| Formula | Symmetry | Method | Remark | Computed energy band gap [eV] | experimental value |
|---|---|---|---|---|---|
| ordered LaI<sub>2.5</sub>Cl<sub>0.5</sub> | Pm, #6 | HSE06 | - | 3.28 | - |
| BaMgGa2Al2 | P-3m1 | r2SCAN | - | 0.00 | - |
| K<sub>4</sub>AgMg<sub>3</sub>F<sub>12</sub> | Im-3m, #229 | HSE06 | - | 2.54 | - |
| KNpF8 | P4/nmm | HSE06 | - | 3.42 | - |
| C<sub>10</sub>H<sub>9</sub>NO | P2<sub>1</sub>, #4 | HSE06 | - | 4.27 | - |
| Sr<sub>2</sub>La<sub>3</sub>PaN<sub>6</sub> | C2/m, #12 | HSE06 | - | 1.65 | - |
| KMg<sub>4</sub>As<sub>3</sub> | R-3m, #166 | HSE06 | - | 1.57 | - |
| CdScInCl<sub>6</sub> | P312, #149 | r2SCAN+rVV10 | - | 2.55 | - |
| NiPd<sub>6</sub>In | P4/mmm, #123 | r2SCAN | - | 0.00 | - |
| PaRu2Au | P4/mmm | HSE06 | - | 0.00 | - |
| CrTaO<sub>4</sub> (chromium tantalate) | I4<sub>1</sub>md, #109 | HSE06 | - | 4.03 | CrTaO4 (alloy, P42/mnm): band gap = 2.82 eV (UV-vis diffuse reflectance) |
| hydrogen bromide phase III | Cmc2<sub>1</sub>, #36 | HSE06 | - | 5.93 | - |
| Na<sub>3</sub>NdTb<sub>2</sub>S<sub>6</sub> | C2/m, #12 | HSE06 | 4f levels left out | 3.14 | - |
| BaPd<sub>2</sub>PtAs<sub>2</sub> | I4/mmm, #139 | HSE06 | - | 0.00 | - |
| LiCaCd<sub>2</sub>F<sub>8</sub> | Pmmm, #47 | HSE06 | - | 0.00 | - |
| AlGeF<sub>5</sub> | Immm, #71 | HSE06 | - | 5.20 | - |